DFT results

1. Nb2O5 (C2/m), uniaxially strained by +0.8% along [100]: SOGGA11 (remark: doubtful: it relaxed to a cell whose proportions differ from the given one's by over 8%) volume 18.4 Å³/atom [experimental value: unstrained Nb2O5 (C2/m): volume = 14.64 Å³/atom (diffraction)]